{"formula": "zinc telluride (ZnTe)", "sg": "F-43m", "case": "(001) plane strained biaxially by -0.5%", "experiment": "unstrained ZnTe (F-43m): band gap = 2.39 eV (2 K)", "xc": "PBE", "calculated lowest direct bandgap [eV]": 1.112}
{"formula": "calcium tin zirconium oxide CaSnZr2O6", "sg": "P4/mmm", "xc": "PBE", "lattice parameter along the a axis [Å]": 4.151, "c [Å]": 8.314, "crystal density [g/cm³]": 5.068, "mean nearest-neighbour distance [Å]": 2.238}
{"formula": "ReSnS2Se2", "sg": "P3m1", "xc": "LDA", "formation energy [eV per atom]": -0.17}
{"formula": "Mg17La2 intermetallic", "sg": "P6_3/mmc", "xc": "PBE", "average DOS within approximately ±0.4 eV of the Fermi level [states/eV per atom]": 0.467}
{"formula": "vanadium tungsten hafnium nitride V2WHfN4", "sg": "P3m1", "xc": "PET-OMat-S (machine-learned potential)", "lowest Γ-point phonon frequency excluding acoustic modes (imaginary reported as negative) [1/cm]": 59.34}
{"formula": "gallium aluminum nitride GaAlN2", "sg": "P3m1", "case": "(0001) plane strained biaxially by -0.5%", "xc": "PBE", "out-of-plane strain normal to (0001) [%]": 0.240}
{"formula": "strontium zirconium titanium oxide Sr2ZrTiO6", "sg": "Fm-3m", "case": "in the unit cell of Ba2ZrTiO6", "xc": "WC", "calculated bandgap energy [eV]": 2.24}
{"formula": "α′-InAg3", "sg": "Pm-3m", "experiment": "volume = 17.79 Å³/atom (diffraction)", "xc": "PET-OMAD-S (machine-learned potential)", "V/N [Å3/atom]": 17.8}